DFT results

NpOsPt (Cm) | GGA-PBE | density 18.72 g/cm³ | ΔE vs. competing phases 41 meV per atom | E$_{coh}$ 6.65 eV/atom | DOS at the Fermi level 2.41 per eV per atom
PbHgF6 (Amm2) | r²SCAN | incompressibility 93 GPa
Cs$_{2}$TaTe$_{3}$ (Imm2) | GGA-PBE | total magnetic moment per atom 0.0 μ_B/atom
CaGdMg2Au4 (P4/mmm) | r²SCAN | site magnetic moment (max.) 7.10 Bohr magnetons | magnetic polarization J 0.52 T | spin polarization ratio at the Fermi energy (absolute value) 2 % | E(lowest non-FM order) − E(FM) 4 meV per magnetic atom
Ba$_{2}$GeSe$_{4}$ (P2$_{1}$/m) | r²SCAN+rVV10 | density 5.13 g/cm³ | ΔE vs. competing phases -47 meV per atom | E$_{coh}$ 4.36 eV/atom
LuPbPt (P$\bar{6}$2m) | r²SCAN | ΔH$_{f}$ -0.9 eV/atom
UNiGe (Imm2) | r²SCAN | density 11.16 g/cm³ | E$_{coh}$ 5.18 eV/atom | DOS at the Fermi level 0.476 per eV per atom
F$_{6}$HgMgRb$_{2}$ (Fm$\bar{3}$m) | an optimally tuned hybrid with spin-orbit coupling | calculated electronic band gap 7.8 eV
AlTe$_{2}$Tl (I$\bar{4}$m2) | HSE | calculated smallest direct gap 1.65 eV
Li5Cd2Pb2 (P-3m1) | r²SCAN | total magnetic moment per atom 0.0 μ_B/atom
antimony(III) oxide fluoride (P$\bar{4}$2$_{1}$m) | GGA-PBE | total magnetic moment per atom 0.0 μ_B/atom
sodium aluminium hydride (I4$_{1}$/a) | GGA-PBE | density 1.29 g/cm³ | ΔE vs. competing phases -18 meV per atom | E$_{coh}$ 2.40 eV/atom; vs experiment: density = 1.24 g/cm³ (298 K)
LuNa$_{2}$O$_{4}$Y (C2/c) | HSE | total magnetic moment per atom 0.0 μ_B/atom
Ag$_{4}$Li$_{5}$Ti (P4/nmm) | r²SCAN | density 5.23 g/cm³ | ΔE vs. competing phases 24 meV per atom | E$_{coh}$ 2.52 eV/atom | DOS at the Fermi level 0.35 per eV per atom
BaS$_{2}$Sr (P4/nmm) | HSE | calculated electronic band gap 3.2 eV
CuHfS$_{3}$Tl (Cmcm) | r²SCAN+rVV10 | modulus of elasticity in shear 32 GPa | Young modulus 79 GPa
F$_{5}$FeHg$_{2}$ (I$\bar{4}$) | r²SCAN | total magnetic moment per atom 0.6 μ_B/atom
CCl$_{2}$NP (P2$_{1}$) | r²SCAN+D4 | volume per atom 24 A^3/atom
CsErO(OH)2 (Cmc21) | r²SCAN | ΔH$_{f}$ -2.2 eV/atom
CoFe$_{2}$Si (P4/nmm) | r²SCAN | volume per atom 11 A^3/atom
CdFeMo2O8 (P2) | r²SCAN+U | density 5.71 g/cm³
Cl$_{8}$CrHgZn$_{3}$ (C2) | r²SCAN+U | volume per atom 25 A^3/atom
CrAlGe (Fdd2) | GGA-PBE | site magnetic moment (max.) 1.04 Bohr magnetons | magnetic polarization J 0.27 T | spin polarization ratio at the Fermi energy (absolute value) 34 % | E(lowest non-FM order) − E(FM) 33 meV per magnetic atom; vs experiment: CrAlGe (TiSi2 type, Fddd): saturation moment per atom = 0.137 μB (5 K, spontaneous moment)
CaTa2O5Cl2 (I4/mmm) | r²SCAN+rVV10 | incompressibility 57 GPa
Na2TiCl4 (Pbam) | GGA-PBE | density 2.43 g/cm³ | ΔE vs. competing phases 86 meV per atom | E$_{coh}$ 3.52 eV/atom
Li$_{2}$N$_{2}$Ti (P$\bar{4}$m2) | HSE | volume per atom 10 A^3/atom
Bi$_{4}$La$_{3}$Li$_{3}$ (I$\bar{4}$3d) | r²SCAN+rVV10 | total magnetic moment per atom 0.0 μ_B/atom
BaZnOS (Cmcm) | GGA-PBE | volume per atom 20 A^3/atom; vs experiment: volume = 19.47 Å³/atom (240 K, diffraction)
CeIr$_{5}$ (F$\bar{4}$3m) | GGA-PBE | ΔH$_{f}$ -0.1 eV/atom
O$_{4}$ReRu (P2$_{1}$) | r²SCAN | site magnetic moment (max.) 0.28 Bohr magnetons | magnetic polarization J 0.00 T | spin polarization ratio at the Fermi energy (absolute value) 0.0 % | E(lowest non-FM order) − E(FM) -12 meV per magnetic atom
double perovskite Cl$_{6}$Cs$_{2}$LuNa | G0W0 from r²SCAN (with r²SCAN's spin-orbit coupling added) | calculated minimum direct band gap (G0W0+SOC) 8.55 eV | calculated energy difference between the lowest direct and fundamental quasiparticle gaps (G₀W₀ including spin–orbit coupling) 0.00 eV
Cr$_{2}$Mn$_{2}$Se$_{6}$V (R$\bar{3}$) | r²SCAN | density 5.62 g/cm³ | E$_{coh}$ 3.94 eV/atom